Calculated properties

HSE06@PBE predicts that a (11-20)-oriented ordered Cd0.25Hg0.25Zn0.5S surface in #156 (4.0 Å thick layer) has a computed lowest direct bandgap of 3.155 eV.
DFT-HSE06 predicts that a (10-10)-oriented ordered Sc0.5Al0.5N surface in #166 (3.5 Å thick layer) has a computed lowest direct bandgap of 2.712 eV.
DFT-PBEsol gives Cs2HfCl6 in Fm-3m a computed lowest direct bandgap of 4.156 eV. Measurements on Cs2HfCl6 (Fm-3m) find an optical gap of 5.6 eV (powder, photoluminescence excitation maximum of the intrinsic 375 nm emission).
HSEsol predicts that Zn2PBr in #160 has a computed lowest direct bandgap of 0.684 eV.
LAK predicts that a free-standing 2D crystal of GeBiSbTe4 in #160 (2-layer slab) (remark: doubtful: the gap is so narrow that the bands may be crossed or inverted) has a computed lowest direct bandgap of 0.057 eV. Experimentally, bulk GeBiSbTe4 (trigonal, R-3m) has a band gap of 0.2 eV.
DFT-PBEsol predicts that a (010)-oriented PdLi2O2 surface in #71 (5.7 Å thick layer) has a computed lowest direct bandgap of 1.291 eV.
DFT-PBEsol predicts that Ta3N5 in Cmcm has a computed lowest direct bandgap of 1.385 eV.
DFT-PBE predicts that InSc2YN4 in #119 has a computed lowest direct bandgap of 0.802 eV.
LAK gives beta-gallium selenide in #194 a computed lowest direct bandgap of 1.716 eV. Measurements on GaSe (P63/mmc) find a smallest direct gap of 1.97 eV (powder, diffuse reflectance).
DFT-HSE06 predicts that AgLiCl2 in #160 has a computed lowest direct bandgap of 3.828 eV.
DFT (LDA) gives a (11-20)-oriented ordered Cd0.5Hg0.5Se0.5Te0.5 surface in #156 (4.4 Å thick layer) a computed lowest direct bandgap of 1.726 eV.
optB86b-vdW predicts that Mo2WS6 in #8 has a computed lowest direct bandgap of 0.966 eV.
HSEsol predicts that a (100)-oriented ZnHg2SeTe2 surface in #44 (4.4 Å thick layer) has a computed lowest direct bandgap of 2.006 eV.
GLLB-SC predicts that the (11-20) surface plane of zinc silicon nitride (ZnSiN2) in #160 (6.2 Å thick layer) has a computed lowest direct bandgap of 3.138 eV.
DFT-HSE06 predicts that a (110)-oriented zinc-blende mercury telluride surface (9.2 Å thick layer) has a computed lowest direct bandgap of 1.339 eV. Experiment gives bulk HgTe (F-43m) a band gap of 0.0 eV (300 K).
HSE06@PBE gives a free-standing 2D crystal of tungstenite (tungsten disulfide) in #194 (4-layer slab) a computed lowest direct bandgap of 2.284 eV. When bulk WS2 (P63/mmc) is measured, the smallest direct gap is 1.98 eV (300 K, A exciton transition energy, exciton binding not added).
HSE06@PBE gives the (0001) surface of β-Ge3N4 in P63/m (6.2 Å film) a computed lowest direct bandgap of 2.184 eV.
DFT-r2SCAN predicts that a (101)-oriented NbTaMgO6 surface in #113 (8.4 Å thick layer) has a computed lowest direct bandgap of 3.278 eV.
HSE06@PBE predicts that the (111) surface plane of diamond (carbon) (film thickness: 10.3 Å, termination: H) has a computed lowest direct bandgap of 3.437 eV. In experiments on bulk C (diamond, Fd-3m), the smallest direct gap is 7.3 eV (298 K).
DFT-PBE gives a (11-20)-oriented ordered In0.5Al0.5Sb surface in #156 (9.1 Å thick layer) a computed lowest direct bandgap of 1.285 eV.
DFT-HSE06 gives a (11-20)-oriented ordered MgS0.5Se0.25Te0.25 surface in #156 (4.2 Å thick layer) a computed lowest direct bandgap of 4.066 eV.
DFT-PBEsol gives a (001)-oriented rock-salt tin telluride surface in #225 (6.3 Å thick layer) a computed lowest direct bandgap of 0.476 eV. In experiments on bulk SnTe (NaCl type, Fm-3m), the band gap is 0.18 eV (300 K).
DFT-HSE06 predicts that ordered PbSe0.5Te0.5 in #166 has a computed lowest direct bandgap of 1.071 eV. In experiments on PbSe0.5Te0.5 (alloy, Fm-3m), the band gap is 0.3 eV (300 K, optical gap).
HSE06@PBE gives the (11-20) surface plane of barium zirconium sulfide (BaZrS3) in #156 (6.7 Å thick layer) a computed lowest direct bandgap of 2.968 eV. In the lab, bulk BaZrS3 (Pnma) shows a band gap of 1.92 eV (single crystal, 295 K, band-to-band photoluminescence).
DFT (LDA) gives a (10-10)-oriented GaAl5N6 surface in #157 (9.4 Å thick layer) a computed lowest direct bandgap of 2.915 eV.
PBE0@PBE gives alpha-gallium oxide in #167 a computed lowest direct bandgap of 5.386 eV. In the lab, it shows a smallest direct gap of 5.3 eV (α (corundum)).
DFT (LDA) gives a (11-20)-oriented wurtzite cadmium telluride surface (6.9 Å thick layer) a computed lowest direct bandgap of 1.686 eV. In experiments on CdTe (P63mc), the band gap is 1.47 eV (film, UV-Vis absorption).
DFT-PBE predicts that InAlGa2P4 in Cm has a computed lowest direct bandgap of 1.243 eV.
DFT-PBEsol predicts that the (001) surface of LaNbO4 in I41/a (11.5 Å film) has a computed lowest direct bandgap of 3.964 eV. As measured, LaNbO4 (C2/c) has an optical gap of 4.35 eV (from a fit that allows for excitons, at an unstated temperature, by diffuse reflectance, on a powder).
PBE0@PBE predicts that a free-standing 2D crystal of lead selenide (PbSe) in #63 (2-layer slab) has a computed lowest direct bandgap of 2.210 eV. In experiments on bulk PbSe (rocksalt, Fm-3m), the smallest direct gap is 0.29 eV (300 K, direct).
HSE06@PBE gives the (110) surface of zinc-blende SiGe in F-43m (11.7 Å film, hydrogen-capped) a computed lowest direct bandgap of 1.570 eV.
optB88-vdW gives the (010) surface of ScGaAlN3 in Imm2 (6.6 Å film) a computed lowest direct bandgap of 1.932 eV.